Simulation summary

Calculations on AuAg₄ (Ccce) with DFT-r2SCAN yield a volume of 19 Å³ per atom.
With GW (G0W0@PBE), we obtain for 4H-germanium carbide a theoretical smallest direct gap of 4.155 eV.
With GFN1-xTB (tight binding), we obtain for SnGeSi₆ (R3m) ((0001) plane strained biaxially by +3.6%, remaining dimensions unchanged) an energy relative to the unstrained cell of 32.15 meV/atom and a mean in-plane stress, positive in tension of 5.520 GPa.
With DFT-r2SCAN, we obtain for WMoO₆ (Fm3̄m) (-2.4% (001) biaxial strain) a density of 5.934 g/cm³, a mean distance to the nearest neighbour of 1.855 Å, a shortest distance from Mo to its first shell of neighbours of 1.838 Å, a longest distance from Mo to its first shell of neighbours of 1.932 Å and a strain normal to the (001) plane of 0.542 %.
With HSE06@PBE, we obtain for a nanosheet of Bi₃SbTe₆ a theoretical band gap of 1.3 eV.
With revPBE+D3(BJ), we obtain for Bi₂Te₃ (bismuth(III) telluride) (R3̄m) a volume of 33 Å³ per atom. In experiments on it, the volume is 33.87 Å³/atom (diffraction).
Calculations on TiWN (Cm) with DFT (LDA) yield a density of states within about 0.2 eV of the Fermi level of 0.378 states/eV per atom.
With rev-vdW-DF2, we obtain for h-boron nitride (under 3 GPa pressure) a volume of 8 Å³ per atom. In experiments on BN (P63/mmc) at ambient pressure, the volume is 9.04 Å³/atom (diffraction).
Calculations on TiPtSi (F4̄3m) (-2.4% (001) biaxial strain) with SevenNet-0 (machine-learned potential) yield an energy relative to the unstrained cell of 7.297 meV/atom and a mean in-plane stress, positive in tension of -2.811 GPa.
Calculations on cubic ZrO2 (Fm-3m) with DFT-PBE (remark: doubtful) yield a mean distance to the nearest neighbour of 2.216 Å, a lattice constant a of 5.118 Å and a mean distance from the Zr site to its 8 nearest neighbours of 2.216 Å. Measurements on it find a = 5.07 Å (fluorite).
With DFT-PBE, we obtain for CdZnV₂O₇ (C2) (remark: doubtful) a hole mass (harmonic mean over directions) of 1.635 m_e.
Calculations on ZrMoN₂ (P3̄m1) (P3̄m1-ordered, unlike-pair fraction 25%) with DFT-PBEsol yield a lattice constant a of 2.937 Å, a lattice constant c of 5.803 Å, a density of 8.241 g/cm³ and a mean distance to the nearest neighbour of 2.206 Å.
Calculations on In2GaN3 (P3m1) (-4.5% biaxial strain in the (0001) plane, other dimensions held) with DFT-PBEsol yield a mean distance to the nearest neighbour of 1.990 Å, a shortest distance from Ga to its first shell of neighbours of 1.879 Å and a longest distance from Ga to its first shell of neighbours of 1.973 Å.
With EAM (force field), we obtain for W₄Mo (Fmmm) (-1.5% (100) biaxial strain) an energy relative to the unstrained cell of 12.48 meV/atom and a mean in-plane stress, positive in tension of -8.443 GPa.
With DFT-PBE, we obtain for Cu₃AsP₂Cl₂ (Fmm2) (under 3 GPa pressure) a density of states within about 0.2 eV of the Fermi level of 0.370 states/eV per atom.
Calculations on Au₂GaBSi₂ (P6̄m2) (at the lattice parameters of Cu₂GaBSi₂) with DFT (LDA) yield a density of states within about 0.2 eV of the Fermi level of 0.252 states/eV per atom.
Calculations on In₂PAs (Cm) with TPSS yield a theoretical smallest direct gap of 0.215 eV.
With HSE03, we obtain for rutile HfO2 (P42/mnm) (+2% uniaxial strain along [110]) a theoretical smallest direct gap of 5.192 eV. Experiment gives unstrained HfO2 (phase not stated) a smallest direct gap of 5.9 eV.
With DFT-PBEsol, we obtain for Mg₃PSb (P3m1) (under 2 GPa pressure) (remark: doubtful) a mean electronic relative permittivity of 11.98 and a long-wavelength refractive index (mean over directions) of 3.461.
Calculations on InGa₃N₂As₂ (Pm) ((001) plane strained biaxially by +2.25%, remaining dimensions unchanged) with DFT-PBEsol yield a theoretical band gap of 0.0 eV.
Calculations on zinc-blende SiGe (F4̄3m) with DFT (LDA) yield a volume of 21 Å³ per atom.
With DFT-PBE, we obtain for TaNbO₄ (P2₁/c) (-1% (010) biaxial strain) a density of states within about 0.4 eV of the Fermi level of 0.431 states/eV per atom, an energy relative to the unstrained cell of 2.043 meV/atom and a mean in-plane stress, positive in tension of -2.550 GPa.
With DFT-PBEsol, we obtain for orthorhombic LaBCO (+1.6% (001) biaxial strain) (remark: doubtful) a density of states within about 0.4 eV of the Fermi level of 0.385 states/eV per atom.
Calculations on Cd4SSe3 (Pmmm) with PET-OMAD-S (machine-learned potential) yield a volume of 22 Å³ per atom.
Calculations on Al3InO6 (R3) with SevenNet-l3i5 (machine-learned potential) yield an elastic constant C44 of 94.54 GPa, a Poisson's ratio (Hill average) of 0.277, a longitudinal speed of sound in a polycrystal of 8.294 km/s, a transverse speed of sound in a polycrystal of 4.606 km/s and an elastic Debye temperature of 715.3 K.
With DFT-PBE, we obtain for Fe2Pt (I4/mmm) a magnetic moment of 2.0 μB per atom.
Calculations on Hf₂CN (R3̄m) with SevenNet-l3i5 (machine-learned potential) yield a lowest optical phonon at the zone centre (negative if imaginary) of 104.7 cm⁻¹.
Calculations on Ba₂GeTe₃ (P3̄m1) (at the lattice parameters of Pb₂GeTe₃) with HSE06@PBE yield a theoretical band gap of 0.8 eV.
Calculations on Si5GeN8 (Pm) with PET-OMAD-S (machine-learned potential) yield a volume of 11 Å³ per atom.
Calculations on TiNbMo₂ (Imm2) (ε_[100] = +0.8%, uniaxial) with DFT-PBEsol yield a volume of 16 Å³ per atom.
With MACE-MPA-0 (machine-learned potential), we obtain for La₂ScAlO₆ (P4/mmm) (remark: without LO-TO splitting) a highest zone-center phonon of 711 cm⁻¹.
Calculations on Hf₃TiGe₄ (Cmmm) with MACE-MPA-0 (machine-learned potential) yield a shear modulus (Hill average) of 47.37 GPa, a Young's modulus (Hill average) of 122.7 GPa, a Poisson's ratio (Hill average) of 0.295, a longitudinal speed of sound in a polycrystal of 4.149 km/s, a transverse speed of sound in a polycrystal of 2.236 km/s and an elastic Debye temperature of 277.8 K.